Calculations on L12 Pt3Ag (space group Pm-3m) (+1.6% uniaxial strain along [001]) with r2SCAN yield a mean atomic volume of 16 A^3/atom. As measured, unstrained Pt3Ag (Pm-3m) has a volume of 14.83 Å³/atom (diffraction). Calculations on CuIrGeS4 (space group Imma) with optB88-vdW yield a hole effective mass (harmonic mean over directions) of 0.563 m_e. With LDA, we obtain for SnSe2 (space group I-42d) (remark: doubtful: it relaxed to a cell whose proportions differ from the given one's by over 8%) a calculated E_g of 0.8 eV. Measurements on SnSe2 (phase not stated) find a band gap of 1.0 eV (single crystal, indirect). Calculations on Ti6O (space group P-31m) (+2% uniaxial strain along [11-20], other dimensions held) with GFN1-xTB (tight binding) (remark: without LO-TO splitting) yield an ω_max(Γ) of 309 cm⁻¹.